Al2B3N5 (Imm2) by GGA-PBEsol -> bulk modulus 287 GPa
LaLuNb2O8 (Cm), +2% isotropic strain within the (001) plane by HSE -> calculated band-gap energy 4.17 eV
F (R-3m) by AFQMC -> cohesive energy per atom 0.913 eV atom⁻¹ [expt.: F (solid): cohesive energy 0.84 eV per atom (0 K)]
Ti5Rh3 (Im-3m) by r²SCAN -> heat of formation -0.65 eV atom⁻¹
YAgTe2 (P-3m1) by WC -> cell volume per atom 27.4 Å^3/atom
InAl2N3 (P-3m1), -0.8% uniaxial strain along [11-20] by GGA-PBEsol -> cell volume per atom 9.7 Å^3/atom
In4Al3P7 (R3m) by PET-MAD-S 1.6 (machine-learned potential) -> heat of formation -0.50 eV atom⁻¹
Mg3N2 (P63/mmc), +2% isotropic strain within the (0001) plane by GGA-PBEsol -> calculated band-gap energy 1.25 eV [expt.: unstrained Mg3N2 (Ia-3): band gap 2.8 eV]
Sc2HfIr3 (P2/m) by GGA-PBEsol -> calculated band-gap energy 0.00 eV
CuZn2GaTe4 (I-42m), -1.6% biaxial strain in the (100) plane by MVS -> calculated band-gap energy 1.85 eV
CuAl (P6/mmm) by HSE -> cell volume per atom 15.2 Å^3/atom [expt.: CuAl (C2/m): volume 14.03 Å³/atom (diffraction)]
CdY2ScN (P4/mmm) by AM05 -> cell volume per atom 20.3 Å^3/atom
CsYIn2Br3Cl3 (P1) by HSE -> heat of formation -1.69 eV atom⁻¹
Ta4MnCo (I422) by HSE -> calculated band-gap energy 0.00 eV
AuNCO (Cmcm), keeping the AgNCO lattice by r2SCAN+D4 -> calculated band-gap energy 1.11 eV
wurtzite InN (P63mc), -1.6% uniaxial strain along [11-20] by PBE0 -> calculated min. direct gap 1.333 eV, elastic strain energy 2.316 meV atom⁻¹, uniaxial stress (tension positive) -2.853 GPa [expt.: unstrained InN (P63mc): band gap 0.7 eV (photoluminescence)]
AgCuAl2 (I-4m2) by r²SCAN -> cell volume per atom 14.8 Å^3/atom
Al4PAs3 (Pmm2) by GGA-PBEsol -> bulk modulus 76 GPa
Mg4ZrSnO8 (P2/m) by r2SCAN+D3(BJ) -> average electronic part of the relative permittivity 3.446, zero-frequency electronic refractive index (directional average) 1.856
MgZrIrCo (F-43m) by GGA-PBEsol -> cell volume per atom 15.2 Å^3/atom
GaAlAsSb (P3m1), at 4 gigapascals by MS2 -> cell volume per atom 24.3 Å^3/atom
Cd2Si2BiAs3 (C2) by PET-MAD-S 1.6 (machine-learned potential) (remark: without LO-TO splitting) -> highest-frequency Γ mode without LO–TO splitting 361 cm^-1
HfAg2In (Fm-3m) by HSE (remark: doubtful: it includes the strain energy of another functional's geometry) -> heat of formation -0.05 eV atom⁻¹
Ca2HgZnS4 (R3m) by evGW0@r2SCAN -> calculated band-gap energy 2.18 eV
AgCr2BiBr8 (I422) by r²SCAN (remark: not the ground state) -> effective mass of electrons 1.10 mₑ
Mg2Sc2Ni (I4/mmm), +2% isotropic strain within the (001) plane by r²SCAN (remark: without LO-TO splitting) -> highest-frequency Γ mode without LO–TO splitting 281 cm^-1
NaAgAlF6 (C2) by HSE -> bulk modulus 33 GPa
IrGe2 (Pnnm) by GGA-PBEsol -> heat of formation -0.26 eV atom⁻¹
Ca2BiSbO6 (R-3) by GGA-PBEsol -> bulk modulus 125 GPa
Cd3HgSn4S4 (Cm) by vdW-DF-cx -> electronic density of states near the Fermi level (within about 0.4 eV) 0.231 states/eV per atom
In4AlAs5 (I-4m2) by LDA -> cell volume per atom 26.4 Å^3/atom
Ti2TaZrN4 (I4/mmm) by BLYP -> cell volume per atom 11.0 Å^3/atom